Computed values

| Formula | Space group | System | Theory | Remark | Conduction band minimum below the vacuum level [eV] | experiment |
|---|---|---|---|---|---|---|
| ZnPS3 | C2/m, monoclinic | nanosheet, 2 layers | LDA | - | 4.23 | - |
| SnSi2Ge3 | P3m1, trigonal | (11-20) facet, 8.1 Å film, hydrogen-capped | PBEsol | - | 3.41 | - |
| Mg2CdZn2S5 | R3m, rhombohedral | (11-20) facet, 7.9 Å film | PBEsol | - | 3.64 | - |
| BaSrF4 | Pmn2_1, orthorhombic | (100) facet, 6.0 Å film | HSE06@PBE | - | 1.11 | - |
| tetragonal tungsten(VI) oxide | P4/ncc, tetragonal | (100) facet, 10.5 Å film | r2SCAN | - | 7.13 | WO3 (P21/c): electron affinity = 6.4 eV |
| CuGaSSe | Cc | (010) surface, 3.8 Å film | LDA | - | 3.84 | - |
| Hf3TiO8 | Immm, orthorhombic | (001) facet, 10.1 Å film | PBEsol | - | 5.37 | - |
| YSc2In2N5 | Imm2, orthorhombic | (010) facet, 6.9 Å film | r2SCAN | - | 2.79 | - |
| tetragonal lanthanum oxychloride | - | (100) facet, 6.2 Å film | HSE06@PBE | - | 0.94 | - |
| tetragonal stannous oxide | - | nanosheet, 2 layers | r2SCAN | - | 3.46 | SnO (P4/nmm): electron affinity = 3.8 eV (printed film about 4 nm thick, UPS) |
| chalcopyrite copper gallium disulfide | I-42d, tetragonal | (110) facet, 5.7 Å film | LDA | - | 4.52 | - |
| Mo4TeS3Se4 | - | sheet | HSE06@PBE | doubtful | 3.41 | - |
| hexagonal barium chloride | - | (10-10) facet, 20.8 Å film | TPSS | - | 2.07 | - |
| ZrSeS2 | Pm | sheet, 1 layer | r2SCAN+rVV10 | doubtful | 4.77 | - |
| ScSbSeTe2 | R3m, rhombohedral | nanosheet, 1 layer | PBE+D3(BJ) | doubtful | 4.84 | - |
| MgZn4O5 | C2/m | (100) surface, 17.4 Å film | LDA | - | 4.98 | Zn0.8Mg0.2O (P63mc): electron affinity = 3.7 eV (film, UPS and UV-vis Tauc gap) |
| silicon nitride | - | (0001) slab, about 7 Å thick | PBE | - | 3.88 | - |
| rhombohedral molybdenum disulphide | - | nanosheet, 2 layers | LDA | doubtful | 4.37 | MoS2 (P63/mmc): electron affinity = 4 eV |
| CaZn2Sb2 | P-3m1, trigonal | (10-11) facet, 10.4 Å film | PBE | - | 3.62 | - |
| GaSe | P-6m2 | sheet, 1 layer | PBE0@PBE | - | 3.12 | GaSe (phase not stated): electron affinity = 3.35 eV |
| GaAlN2 | R3m, rhombohedral | (11-20) facet, 9.4 Å film | PBEsol | - | 3.70 | - |
| Cd6Te5Se | P31m | (10-10) surface, 6.9 Å film | PBEsol | - | 3.87 | - |
| hexagonal germania | - | (0001) facet, 9.5 Å film | PBE+D3 | - | 4.55 | - |
| 3C-silicon carbide | - | (110) facet, 6.2 Å film, hydrogen-capped | PBEsol | - | 2.82 | - |